First-principles data

[PBEsol] antifluorite magnesium plumbide: average volume per atom = 26.6 Å3/atom; vs expt.: volume = 26.62 Å³/atom (diffraction)
[vdW-DF] Ru2Co (P-62m), on the lattice of Ru2Pt: magnetic moment = 0.35 μB/atom
[PET-OMat-S (machine-learned potential)] wurtzite indium arsenide: lowest zone-center optical phonon frequency (negative if imaginary) = 40.68 cm⁻¹
[PBEsol] anatase-type tin dioxide: mass per unit volume = 6.063 g/cc, average distance from each atom to its closest neighbor = 2.064 Å, lattice parameter a = 4.014 Å, c = 10.25 Å, average distance from the Sn site to its 6 nearest neighbors = 2.069 Å; vs expt.: SnO2 (P42/mnm): density = 6.99 g/cm³
[PBE] F8Mg3Zn (C2/m): formation energy = -3.21 eV atom⁻¹
[GW (G0W0@PBE)] C4Si3Sn (P-43m), uniaxially strained by +0.5% along [111]: calculated band-gap energy = 2.43 eV
[SevenNet-l3i5 (machine-learned potential)] AlAu2GaO4 (P-3m1): lowest zone-center optical phonon frequency (negative if imaginary) = 53.61 cm⁻¹
[PBE] ScInAlN3 (P3m1), +3.6% shear strain between [1-100] and [0001]: electron band mass = 0.48 m₀